Calculated properties

monoclinic CrMoIr2 in P2/m was studied in optB88-vdW, where its mean density of states in a window of roughly ±0.2 eV centred on E_F equals 0.802 states/eV per atom. Within hybrid DFT (HSE06), monoclinic Cd2Sn2AsSb3 in C2 (biaxially strained by -2.25% in the (100) plane, cell otherwise fixed) is found to have a computed minimum direct energy gap of 0.374 eV. rhombohedral Rb2K2CdBi2 in R-3m (biaxially strained by +2% in the (10-10) plane, cell otherwise fixed) was studied in DFT (r2SCAN), where its mean nearest-neighbour distance equals 3.319 Å, its shortest Cd–X distance (X in the first shell) equals 2.761 Å and its longest Cd–X distance (X = first-shell neighbor) equals 2.761 Å. Sr2CoWO6 in Fm-3m (+0.8% biaxial strain in the (001) plane) was studied in DFT (PBEsol), where its mean atomic volume equals 12.3 Å^3/atom. Experimentally, unstrained Sr2CoWO6 (P21/c) has a volume of 12.39 Å³/atom (diffraction). tetragonal Hf4RuAg3 in P4/mmm was studied in PET-OMat-S (machine-learned potential), where its enthalpy of formation equals -0.15 eV per atom. monoclinic Pd5NiGe4 in Pm (uniaxial strain ∥ [100]: +0.75%) was studied in DFT (LDA), where its mean density of states in a window of roughly ±0.2 eV centred on E_F equals 0.208 states/eV per atom. Within hybrid DFT (HSE06), monoclinic CsKI2O6 in Pm is found to have an a of 4.584 Å, a lattice parameter b of 6.484 Å, a length of lattice vector c of 6.577 Å, a crystal density of 4.434 g/cm³, a mean nearest-neighbour distance of 2.051 Å and a β angle of the conventional unit cell of 91.52 °. body-centered cubic molybdenum was studied in DFT (LDA), where its mean density of states in a window of roughly ±0.2 eV centred on E_F equals 0.643 states/eV per atom and its avg. Fermi velocity v_F equals 7.820 10⁵ m/s.